DFT results

[PBEsol] Al3Pt2Sr2 (space group C2/m, #12), (100) surface, 9.7 Å thick layer: work function = 3.1 eV
[LMBJ] LiNaRb2Te2 (space group P-4m2, #115): computed widest gap near the Fermi level = 3.694 eV, computed gap between filled and empty levels = 3.694 eV
[PBEsol] HfRh4NiZn2 (space group P4/mmm), neutral Ni-on-Hf antisite, 32-atom cell, from the pure elements: formation energy = 3.1 eV
[PBEsol] Zn3TiSc2 (space group P4/mmm, #123): elastic constant C33 = 128.0 GPa, elastic constant C44 = 82.61 GPa, Poisson's ratio (Hill average) = 0.281, longitudinal speed of sound in a polycrystal = 5.418 km/s, transverse speed of sound in a polycrystal = 2.993 km/s, elastic Debye temperature = 386.8 K
[r2SCAN] Zn3CuSr (space group Cmcm, #63), (100) surface, 9.0 Å thick layer: mean distance to the nearest neighbour = 2.620 Å, distance between the film's outermost nuclei = 8.661 Å, shortest distance between two atoms = 2.423 Å
[HSE06] RbInP (space group C2/m), (010) surface, 10.4 Å film: electron affinity = 2.0 eV
[TASK] Sn2Ni4CaSr (space group P-6m2, #187): density of states within about 0.4 eV of the Fermi level = 0.589 states/eV per atom
[WC] TiSiC2 (space group P3m1, #156), (11-20) surface, 8.1 Å thick layer: ionization potential = 4.1 eV
[rev-vdW-DF2] Sb2Se3 (space group C2/m, #12): volume = 27 Å³ per atom [observed: Sb2Se3 (Pnma): volume = 26.92 Å³/atom (diffraction)]
[r2SCAN+D3(BJ)] beta-GaSe (space group P63/mmc), Mo substituting for Ga, 1 in 16: lattice constant a = 3.762 Å, lattice constant c = 16.05 Å, mean distance from the doped site to its 4 nearest neighbours = 2.452 Å, change in volume per atom = 0.002 %
[r2SCAN] SnNi2Hf2 (space group P42/mnm, #136), (100) surface, 14.0 Å thick layer: work function = 3.8 eV
[BEEF-vdW] Ru6Nb2B (space group Fm-3m, #225), (111) surface, 9.1 Å thick layer: density of states within about 0.2 eV of the Fermi level = 1.094 states/eV per atom